First-principles data

Y2O2(O2) (C2/m); r²SCAN+rVV10; hole self-trapping energy: 0.80 eV; depth of the self-trapped hole's level: 2.08 eV
scheelite-type yttrium vanadate; an optimally tuned hybrid (PBE-based, with a spin-orbit correction); computed excess of the least direct gap over the band gap, by the optimally tuned hybrid: 0.00 eV
Cu4GeP8 (I4_1/a), (121) slab; r²SCAN+rVV10; work function: 5.16 eV
cobalt nickel arsenide (CoNiAs) (Amm2), (120) slab; r²SCAN; adsorption energy of H2O by r2SCAN: -0.79 eV; adsorption energy of NH3 by r2SCAN: -1.24 eV; adsorption energy of H2O less that of NH3 by r2SCAN: 0.444 eV
potassium magnesium tin sulfide (K2MgSnS4) (I-4); HSE06; energy of formation: -1.15 eV/atom
Ag2ZnSiO4 (Pc), neutral oxygen vacancy (V_O), at the O-rich extreme; HSE06; defect formation energy: 3.74 eV
bismuth scandium iridium oxide (BiSc17Ir6O36) (P1); r²SCANh; energy of formation: -2.95 eV/atom
Y2Fe3Al (R-3m), (0001) surface; r²SCAN; surface energy: 1.54 J/m2
zirconium vanadium oxide (Zr15VO32) (P1); r²SCAN; energy of formation: -3.64 eV/atom
intermetallic La2Rh3Al5 (Ibam), (021) slab; r²SCAN; work function: 3.61 eV
intermetallic Ni3RhGa4 (R3); RPA on RPBE's orbitals, for r²SCAN's lowest face; surface energy by the RPA: 1.65 J/m²
copper iron sulfide (Cu4FeS4) (I-42m); r²SCAN; largest atomic moment: 3.21 μB; magnetisation: 0.31 T; size of the spin polarisation at Fermi level: 100 %; lead of parallel spins over the best other order: 50 meV per magnetic atom
barium lanthanum silver selenide (BaLaAgSe3) (Cmcm), (010) slab; r²SCAN+rVV10; surface energy: 0.67 J/m2
B2CS (I-42d); HSE06; computed band gap: 2.22 eV
cubic Zr2C (Fd-3m); r²SCAN; energy of formation: -0.74 eV/atom
NiGeSb (Pbca); r²SCAN+rVV10; energy of formation: -0.16 eV/atom
intermetallic Cu3Sn (P6_3/mmc), Os at infinite dilution; r²SCAN; heat of solution of Os on Cu's site: 1.20 eV; heat of solution of Os on Cu's site at saturation: 1.20 eV; change of volume by one atom of Os on Cu's site: 2.7 Å³; binding energy of Os on Cu's site with a vacancy: -0.05 eV
silver telluride (AgTe2) (C2/m), (101) slab; r²SCAN+rVV10; work function: 4.73 eV
titanium molybdenum boride (Ti2MoB6) (P6/mmm); r²SCAN; volume: 8.5 Å³/atom
cerium hafnium oxide (CeHf7O16) (P-1); r²SCAN; bulk modulus: 207 GPa
Al12Si (Im-3), (321) surface; r²SCAN; work function: 4.15 eV
Cu2GeTe2Se (Imm2), (010) surface; r²SCAN+rVV10; work function: 4.88 eV
CaLa2Cu2Pb2As4 (P-3m1); r²SCAN; energy of formation: -0.83 eV/atom
Heusler Ru2NbAl, (110) slab; r²SCAN; work function: 4.48 eV
γ-TiAl (P4/mmm), (100) surface; r²SCAN+rVV10; surface energy: 2.28 J/m2
Bi2GeO5 (Cmc2_1); HSE06; computed least direct gap: 3.84 eV; computed band gap with spin-orbit coupling: 3.44 eV; vs measured: Bi2GeO5 (orthorhombic, Cmc21): optical gap = 3.35 eV (powder, nanostructure, from absorption edge near 370 nm, nanosheet microflowers, UV-vis diffuse reflectance)
mercury indium aluminum telluride (HgInAlTe4) (I-4); derived from HSE06, and from the study of doping limits (r²SCAN+rVV10, against HSE06's band edges); span between the two doping limits: 1.04 eV
orthorhombic cadmium metastannate; HSE06; computed band gap: 2.61 eV; vs measured: band gap = 3.0 eV (powder)
Sn8Ge7IrF48 (Fmmm); r²SCAN0 (remark: the magnetic order is undecided); largest atomic moment: 0.54 μB; magnetisation: 0.01 T
Ga4Al4Zr32CN24 (P-6m2), NM calculation; r²SCAN; energy of formation: -1.56 eV/atom
cesium yttrium zinc telluride (CsYZnTe3) (Cmcm); r²SCAN; shear modulus: 12 GPa; Young's modulus: 31 GPa
BePt7(SO4)8 (P-1); HSE06; energy of formation: -1.05 eV/atom